At the PBE level, the (110) face of B2 W0.5Mo0.5 (4.5-Å-thick slab) shows a density of states within about 0.2 eV of the Fermi energy of 0.870 states/eV per atom. At the PBEsol level, a neutral vacancy on the C sublattice (V_C) in ordered Ta0.5Nb0.5C (space group R-3m) (28 atoms per supercell, pure elements as reference) (remark: doubtful: it includes the strain energy of another functional's geometry) shows an E_f of 0.42 eV. At the MACE-MPA-0 (machine-learned potential) level, the (010) surface of Ge2SiC (space group Cm) (4.7 Å film) shows a surface energy per unit area of 0.70 J/m^2. At the PBEsol level, the (100) face of CaMnZn2 (space group P4/nmm) (8.1-Å-thick slab) shows a magnetic moment per atom of 0.00 μB/atom. At the PBE level, TiTaAgAl3 (space group Amm2) shows a ΔEf of -0.20 eV atom⁻¹. According to LDA, NbSiC2 (space group P63mc) has a density of states within about 0.2 eV of the Fermi energy of 0.418 states/eV per atom. According to revTPSS, the (100) surface of Ga2AlSbAs2 (space group Imm2) (8.3 Å film) has a CBM depth below vacuum of 4.08 eV. At the PET-OMat-S (machine-learned potential) level, a neutral vacancy on the Bi sublattice (V_Bi) in SnBiSbTe4 (space group C2/m) (42 atoms per supercell, pure elements as reference) (remark: doubtful: it includes the strain energy of another functional's geometry) shows an E_f of 1.57 eV. At the LDA level, a neutral vacancy on the Ga sublattice (V_Ga) (site 1 of 2) in monoclinic gallium(III) selenide (in the selenium-rich limit, using a cell of 30 atoms) (remark: doubtful: it includes the strain energy of another functional's geometry) shows an E_f of 1.65 eV. According to r2SCAN, the (110) face of ordered Sc0.5Al0.5N (space group P4/mmm) (4.3-Å-thick slab) has a surface energy per unit area of 1.20 J/m^2. According to HSE06, the (11-20) face of ordered MgTe0.25Se0.75 (space group R3m) (8.7-Å-thick slab) has an ionisation energy of 6.39 eV. According to optB88-vdW, a 2D form of platinum disulfide (space group P-3m1) (number of layers: 3) has a cleavage energy Ecl of 0.47 J/m^2. According to r²SCAN+SOC, the (100) face of PbSiGe2 (space group Pmn21) (8.4-Å-thick slab) has an ionisation energy of 4.78 eV. According to PBE0@PBE, the (110) face of ordered Ge0.5Si0.5O2 (space group I41md) (6.5-Å-thick slab) has a calculated electronic band gap of 5.63 eV. According to PBE+D3, a sheet of Hg2SiO4 (space group Fddd) (2 layers) has a CBM depth below vacuum of 3.96 eV. According to PBEsol, neutral antisite Si on the Ge sublattice (Si_Ge) in CoNiGeSi (space group Pmn21) (supercell size: 32 atoms) has a density of states within about 0.4 eV of the Fermi energy of 0.375 states/eV per atom. At the PBE level, the (111) surface of Co (space group Fm-3m) (4.0 Å film) (remark: doubtful: it includes the strain energy of another functional's geometry) shows a surface energy per unit area of 2.05 J/m^2. As measured, Co (Fm-3m) has a mean surface energy of 2.282 J/m² (high temperature, near melting point). According to r2SCAN, ordered Hf0.5Zr0.5WO4 (space group C222) (remark: doubtful: it includes the strain energy of another functional's geometry) has a ΔEf of -2.68 eV atom⁻¹. At the PW91 level, the (001) face of rock-salt titanium nitride (space group Fm-3m) (6.4-Å-thick slab) shows a density of states within about 0.2 eV of the Fermi energy of 0.403 states/eV per atom. According to HSE06@PBE, monoclinic hafnium oxide (space group P21/c) has a calculated smallest direct gap of 5.991 eV. In the lab, it shows a smallest direct gap of 5.61 eV (monoclinic, powder, 300 K, diffuse reflectance). According to revPBE+D3(BJ), ordered K0.5Rb0.5AlGeO4 (space group P3) (remark: doubtful) has a hole effective mass (harmonic mean over directions) of 2.349 m_e. At the r2SCAN level, the (11-20) face of cobalt(II) selenide (space group P63/mmc) (5.3-Å-thick slab) shows a work function φ of 4.97 eV. According to PET-MAD-S 1.6 (machine-learned potential), CoSbO4 (space group Imma) has an average volume per atom of 12.0 Å³ per atom. According to r2SCAN, the (110) surface of BSbO4 (space group I41/amd) (4.4 Å film) has a mean NN distance of 1.600 angstrom, a film thickness (nucleus to nucleus) of 4.130 angstrom and a smallest interatomic separation of 1.483 angstrom.